Computed values

With an independent-particle absorption spectrum (r2SCAN+rVV10, shifted to HSE06's gap), we obtain for CuMgGaSe₃ (Cm, no. 8) a calculated absorption onset relative to the band gap of 0.12 eV, a Δn at 589 nm of 0.405 and a RI at 589 nm of 2.75. With an independent-particle absorption spectrum (r2SCAN, shifted to HSE06's gap), we obtain for Cd₃Te₂Se (Cc, no. 9) a calculated absorption onset relative to the band gap of 0.06 eV, a Δn at 589 nm of 0.019 and a RI at 589 nm of 2.89. Calculations on InAlSe₃ (P6₁, no. 169) with an independent-particle absorption spectrum (r2SCAN+rVV10, shifted to HSE06's gap) yield a calculated absorption onset relative to the band gap of 0.19 eV, a Δn at 589 nm of 0.029 and a RI at 589 nm of 2.71. With r²SCAN, we obtain for Cu₂HgSiSeS₃ (Cm, no. 8) (gap: own, wavelength: 589, thickness: 500) a calculated absorption onset relative to the band gap of 0.06 eV, a calculated Kane energy EP of the lowest direct interband transition of 0.93 eV, a RI at 589 nm of 3.06 and a Δn at 589 nm of 0.197. With an independent-particle absorption spectrum (r2SCAN+rVV10, shifted to G0W0's gap), we obtain for MgHg2CdTe4 (I-42m) a calculated absorption onset relative to the band gap of 0.04 eV, a Δn at 589 nm of 0.020 and a RI at 589 nm of 3.21. Calculations on CsMgH₃ (R3̄m, no. 166) with an independent-particle absorption spectrum (r2SCAN, shifted to HSE06's gap) yield a calculated absorption onset relative to the band gap of 0.76 eV, a Δn at 589 nm of 0.003 and a RI at 589 nm of 1.86. Calculations on CuInTeS (I2₁2₁2₁, no. 24) (gap: own, wavelength: 589, thickness: 500) with r²SCAN yield a calculated absorption onset relative to the band gap of 0.04 eV, a calculated Kane energy EP of the lowest direct interband transition of 1.57 eV, a RI at 589 nm of 3.44 and a Δn at 589 nm of 0.212. With an independent-particle absorption spectrum (r2SCAN, shifted to G0W0's gap), we obtain for KSi₃As₃ (Pbam, no. 55) a calculated absorption onset relative to the band gap of 0.06 eV, a Δn at 589 nm of 0.339 and a RI at 589 nm of 3.03. With an independent-particle absorption spectrum (r2SCAN, shifted to HSE06's gap), we obtain for Pb₃(BO₃)₂ (P1̄, no. 2) a calculated absorption onset relative to the band gap of 0.14 eV, a Δn at 589 nm of 0.224 and a RI at 589 nm of 2.14. With an independent-particle absorption spectrum (r2SCAN, shifted to HSE06's gap), we obtain for TiO2-II (Pbcn) (gap: HSE06, wavelength: 589, thickness: 500) a calculated absorption onset relative to the band gap of 0.07 eV, a RI at 589 nm of 2.51 and a Δn at 589 nm of 0.199. When TiO2 (phase not stated) is measured, the refractive index is 2.56. When TiO2 (rutile, P42/mnm) is measured, the size of the birefringence is 0.28 (single crystal, synthetic). Calculations on HgCdBe₂S₄ (I4̄2m, no. 121) with an independent-particle absorption spectrum (r2SCAN+rVV10, shifted to HSE06's gap) yield a calculated absorption onset relative to the band gap of 0.04 eV, a Δn at 589 nm of 0.121 and a RI at 589 nm of 2.55. With an independent-particle absorption spectrum (r2SCAN+rVV10, shifted to HSE06's gap), we obtain for Ga₂SiTe (I4̄2d, no. 122) a calculated absorption onset relative to the band gap of 0.49 eV, a Δn at 589 nm of 0.018 and a RI at 589 nm of 4.21. Calculations on Mg₃Te₂Se (Cc, no. 9) with an independent-particle absorption spectrum (r2SCAN, shifted to HSE06's gap) yield a calculated absorption onset relative to the band gap of 0.09 eV, a Δn at 589 nm of 0.002 and a RI at 589 nm of 2.35. With an independent-particle absorption spectrum (r2SCAN, shifted to HSE06's gap), we obtain for tetragonal LaOF a calculated absorption onset relative to the band gap of 0.27 eV, a Δn at 589 nm of 0.046 and a RI at 589 nm of 1.82. With an independent-particle absorption spectrum (r2SCAN, shifted to HSE06's gap), we obtain for AuInSe₂ (I4̄2m, no. 121) (gap: HSE06, wavelength: 248, thickness: 500) a calculated absorption onset relative to the band gap of 0.42 eV, a RI at 248 nm of 3.12 and a Δn at 248 nm of 0.399. With an independent-particle absorption spectrum (r2SCAN+rVV10, shifted to HSE06's gap), we obtain for BeZnSi₂P₄ (I4̄, no. 82) a calculated absorption onset relative to the band gap of 0.99 eV, a Δn at 589 nm of 0.030 and a RI at 589 nm of 3.23. With an independent-particle absorption spectrum (r2SCAN, shifted to HSE06's gap), we obtain for wolframite InTaO4 (P2/c) (gap: HSE06, wavelength: 589, thickness: 500) a calculated absorption onset relative to the band gap of 0.21 eV, a RI at 589 nm of 2.10 and a Δn at 589 nm of 0.067. Calculations on CdAs₂ (I4₁22, no. 98) with an independent-particle absorption spectrum (r2SCAN+D4, shifted to HSE06's gap) yield a calculated absorption onset relative to the band gap of 0.78 eV, a Δn at 589 nm of 0.148 and a RI at 589 nm of 4.37. Experiment gives it a size of the birefringence of 0.36 (at 1300 nm, optically positive, infrared dispersion of the refractive indices). Calculations on Ba₃Al₂Sb₄ (Pnma, no. 62) (gap: own, wavelength: 589, thickness: 500) with r²SCAN yield a calculated absorption onset relative to the band gap of 0.29 eV, a calculated Kane energy EP of the lowest direct interband transition of 0.00 eV, a RI at 589 nm of 4.05 and a Δn at 589 nm of 0.381. With an independent-particle absorption spectrum (r2SCAN, shifted to HSE06's gap), we obtain for CuIn₂PSe₂ (I4̄m2, no. 119) a calculated absorption onset relative to the band gap of 0.03 eV, a Δn at 589 nm of 0.109 and a RI at 589 nm of 3.15. Calculations on LiCu₅I₆ (P3m1, no. 156) with an independent-particle absorption spectrum (r2SCAN, shifted to HSE06's gap) yield a calculated absorption onset relative to the band gap of 0.10 eV, a Δn at 589 nm of 0.035 and a RI at 589 nm of 2.32. With an independent-particle absorption spectrum (r2SCAN+rVV10, shifted to HSE06's gap), we obtain for Ag₂HgSiSe₂S₂ (Pmn2₁, no. 31) a calculated absorption onset relative to the band gap of 0.43 eV, a Δn at 589 nm of 0.333 and a RI at 589 nm of 2.92. With an independent-particle absorption spectrum (r2SCAN, shifted to HSE06's gap), we obtain for Ca₂TaMoO₆ (P2₁/m, no. 11) a calculated absorption onset relative to the band gap of 0.16 eV, a Δn at 589 nm of 0.223 and a RI at 589 nm of 2.97. With an independent-particle absorption spectrum (r2SCAN, shifted to HSE06's gap), we obtain for Ba₂SeO₅ (Pnma, no. 62) a calculated absorption onset relative to the band gap of 0.76 eV, a Δn at 589 nm of 0.068 and a RI at 589 nm of 1.90. With an independent-particle absorption spectrum (r2SCAN, shifted to HSE06's gap), we obtain for Na₃Ag₃W₂O₆F₆ (R3̄, no. 148) a calculated absorption onset relative to the band gap of 0.39 eV, a Δn at 589 nm of 0.174 and a RI at 589 nm of 1.90. Calculations on Lu2Mo3O12 (Pbcn) with an independent-particle absorption spectrum (r2SCAN, shifted to HSE06's gap) yield a calculated absorption onset relative to the band gap of 0.09 eV, a Δn at 589 nm of 0.008 and a RI at 589 nm of 1.83. With an independent-particle absorption spectrum (r2SCAN+D4, shifted to HSE06's gap), we obtain for ε-Ag₂V₄O₁₁ (C2/m, no. 12) (gap: HSE06, wavelength: 589, thickness: 500) a calculated absorption onset relative to the band gap of 0.21 eV, a RI at 589 nm of 2.80 and a Δn at 589 nm of 0.087. With an independent-particle absorption spectrum (r2SCAN, shifted to HSE06's gap), we obtain for Cu₂MgSiSe₃S (Cm, no. 8) a calculated absorption onset relative to the band gap of 0.08 eV, a Δn at 589 nm of 0.130 and a RI at 589 nm of 2.74. With an independent-particle absorption spectrum (r2SCAN+rVV10, shifted to HSE06's gap), we obtain for Cu₂HgSiTeS₃ (Cm, no. 8) a calculated absorption onset relative to the band gap of 0.09 eV, a Δn at 589 nm of 0.231 and a RI at 589 nm of 3.18. Calculations on BaY2O4 (Pnma) (gap: HSE06, wavelength: 589, thickness: 500) with an independent-particle absorption spectrum (r2SCAN, shifted to HSE06's gap) yield a calculated absorption onset relative to the band gap of 0.59 eV, a RI at 589 nm of 1.98 and a Δn at 589 nm of 0.025. Calculations on K₂AgIrCl₆ (P3̄m1, no. 164) with an independent-particle absorption spectrum (r2SCAN+rVV10, shifted to HSE06's gap) yield a calculated absorption onset relative to the band gap of 0.44 eV, a Δn at 589 nm of 0.045 and a RI at 589 nm of 1.84. With an independent-particle absorption spectrum (r2SCAN+U, shifted to HSE06's gap), we obtain for VO (Pmmn) (gap: HSE06, wavelength: 589, thickness: 500) a calculated absorption onset relative to the band gap of 0.63 eV, a RI at 589 nm of 2.38 and a Δn at 589 nm of 0.116.